Calculated properties

r²SCAN gives P_Se (next to 3 Pd) in a sheet of Pd1 Se3 Sn1 (on 1 of 12 sublattice sites) (remark: doubtful: the average over energy may be far from the value at the Fermi level itself, and can even change the other way) a density of electronic states g(E) within roughly 0.4 eV on either side of the Fermi level of 0.334 states/eV per atom.
r²SCAN predicts that Ni2 Rh1 Si3 [P4/mmm, no. 123] has an optical reflectivity at a wavelength of 589 nm of 56.42 %, a real part of the complex refractive index at 589 nm of 2.241, a k (589 nm) of 3.172, a real part of the complex refractive index at 193 nm of 3.482 and a k (193 nm) of 2.252.
HISS+SOC predicts that the (001) Ba1 Sc1 Te3 surface [C2/m, no. 12] (film 8.1 angstroms in thickness) has a calculated E_g of 0.89 eV.
r²SCAN gives S_Se (site 2 of 3) in a sheet of Hf2 Pt1 Se3 Te3 (on 1 of 9 sublattice sites) a unit-cell parameter a of 3.876 Å, a b lattice parameter of 19.61 Å, a thickness between the outermost atoms of 3.673 Å, a ⟨d_NN⟩ (dopant site, 3-fold coordination) of 2.489 Å and a relative variation of the area per atom of -0.583 %.
SevenNet-0 (machine-learned potential) gives Mo2CrRuN4 [P3m1] a lowest zone-center optical phonon frequency (negative if imaginary) of 52.21 cm^-1.
rev-vdW-DF2 gives neutral V_As (site 4 of 4) in Al7 As4 P3 [R3m, no. 160] (42 atoms per supercell, pure elements as reference) (remark: doubtful: it includes the strain energy of another functional's geometry) an E_f of 3.58 eV.
HSE06 predicts that F_O (next to 2 Hf and 1 Nb) in Hf1 Nb1 O4 [P-421m, no. 113] (on 1 of 16 sublattice sites) (remark: doubtful: the run may have ended in a false, metastable or unconverged electronic or spin state) has a ΔE_sub of 0.09 eV.
LDA predicts that neutral Cu_Mg (12-fold site) in Cu1 Mg2 Sc1 [P4mm, no. 99] (32 atoms per supercell) has a density of electronic states g(E) within roughly 0.4 eV on either side of the Fermi level of 0.655 states/eV per atom.
Measurements on Bi2SiO5 (Cmc21) find a = 15.19, c = 5.314 Å (on the paper's own axes). HSE06 predicts that orthorhombic Bi2SiO5 [Cmc21, no. 36] has a unit-cell parameter a of 15.31 Å, a b lattice parameter of 5.488 Å and a lattice parameter c of 5.361 Å.
PBEsol predicts that the (100) Ba1 Si1 Sr1 surface [Pnma, no. 62] (film 16.8 angstroms in thickness) has an electron affinity (EA) of 1.75 eV.
MACE-MPA-0 (machine-learned potential) predicts that neutral V_Pd (site 3 of 4) in Ga1 Pd9 Ta2 [P4/mmm, no. 123] (24 atoms per supercell, pure elements as reference) has an E_f of 2.36 eV.
WC predicts that Ag3 Ba2 Ga1 In4 [P-4m2, no. 115] has a density of electronic states g(E) within roughly 0.4 eV on either side of the Fermi level of 0.562 states/eV per atom.
rev-vdW-DF2 predicts that ordered GaTe0.25Se0.25S0.5 [Cm, no. 8] has a direction-averaged hole mass m_h (harmonic mean) of 0.360 m₀ and a median optical transition energy E_med of 4.301 eV.
HSE06 gives the (010) ordered Hg0.2Zn0.8Se0.2Te0.8 surface [Cm, no. 8] (film 8.6 angstroms in thickness) an ionization potential of 5.78 eV.
TM predicts that Ag3 Si1 Te4 [I-42m, no. 121] has a calculated E_g of 0.00 eV.
HSE06 gives the (100) Bi1 Ga1 Sr1 surface [Pnma, no. 62] (film 12.5 angstroms in thickness) a density of electronic states g(E) within roughly 0.2 eV on either side of the Fermi level of 0.231 states/eV per atom.
r2SCAN+rVV10 gives In_Co in Al1 Co1 Mn2 [F-43m, no. 216] (on 1 of 8 sublattice sites) (remark: doubtful) a ΔE_sub of 1.30 eV.
r²SCAN gives neutral V_S (next to 2 Re) in Re3 S4 Sn1 Te4 [R3m, no. 160] (24 atoms per supercell) an average outward breathing displacement of the defect's nearest neighbours of 0.056 Å and a greatest distance moved by any host atom of 1.096 Å.
PBEsol predicts that a neutral Si-on-C antisite (next to 1 Mo and 5 Ti) in Ti6Mo2SiC3 [C2] (24-atom cell, from the pure elements) has an E_f of 1.80 eV.
PBEsol gives As1 Fr1 Li2 [Pmmn, no. 59] a Hill shear modulus of 11.42 GPa, an isotropic Young's modulus in the Voigt–Reuss–Hill (VRH) scheme of 28.70 GPa, a Hill-averaged Poisson ratio of 0.256, a polycrystalline P-wave velocity of 2.681 km s⁻¹ and a polycrystalline transverse sound velocity of 1.534 km s⁻¹.
optPBE-vdW predicts that W_Nb (next to 8 Mo and 6 Nb) in Mo5 Nb4 [P-3m1, no. 164] (on 1 of 16 sublattice sites) (remark: doubtful: it includes the strain energy of another functional's geometry) has a ΔE_sub of 0.16 eV.
PET-OMAD-S (machine-learned potential) gives neutral V_Mg in La1 Mg2 Si2 [I4/mmm, no. 139] (25 atoms per supercell, pure elements as reference) an E_f of 0.95 eV.
r2SCAN+rVV10 predicts that Pb substituting for In (4-fold site) in a sheet of ZnIn2S4 (1 in 8) (remark: doubtful: the moment doesn't fit the electron count, so bands are partly filled on this k-mesh) has a total spin magnetic moment of the cell of 0.556 μ_B and a largest local magnetic moment (spin contribution) of 0.079 μ_B.
HISS predicts that Hg_Ga in Ga4 Pd8 Y1 [C2/m, no. 12] (on 1 of 8 sublattice sites) has a density of electronic states g(E) within roughly 0.4 eV on either side of the Fermi level of 0.301 states/eV per atom.
Stillinger-Weber (force field) predicts that Cd3ZnSTe3 [R3m] (remark: without LO-TO splitting) has a highest phonon wavenumber at q = 0 (without LO–TO splitting) of 341 cm^-1.
PBEsol predicts that Zr_Ti (next to 8 Mn) in Fe1 Mn3 Ti4 [P4/mmm, no. 123] (on 1 of 16 sublattice sites) has a ΔE_sub of 0.77 eV.
PBEsol gives Br substituting for Cl in a sheet of Y2GeCl2 (1 in 14) a ΔE_sub of 0.33 eV.
HSE06 predicts that Cd1 Pd2 [P-1, no. 2] has a calculated E_g of 0.00 eV.
r²SCAN predicts that a neutral Sn vacancy in Sc5Ga2Sn [Fmmm] (32-atom cell) has a density of electronic states g(E) within roughly 0.4 eV on either side of the Fermi level of 1.018 states/eV per atom.
PBEsol predicts that SrPtZn [P-62m] has a density of electronic states g(E) within roughly 0.2 eV on either side of the Fermi level of 0.266 states/eV per atom, a Hill shear modulus of 27.69 GPa, an isotropic Young's modulus in the Voigt–Reuss–Hill (VRH) scheme of 73.61 GPa, an elastic stiffness coefficient c11 of 89.58 GPa, an elastic stiffness coefficient c12 of 54.32 GPa and an elastic stiffness coefficient c13 of 61.28 GPa.
r²SCAN gives Co3 Ta2 V1 [P63/mmc, no. 194] a formation energy per atom of -0.19 eV/atom.
HSE06 gives zeta-V4C3 (remark: doubtful: it includes the strain energy of another functional's geometry) a formation energy per atom of -0.64 eV/atom.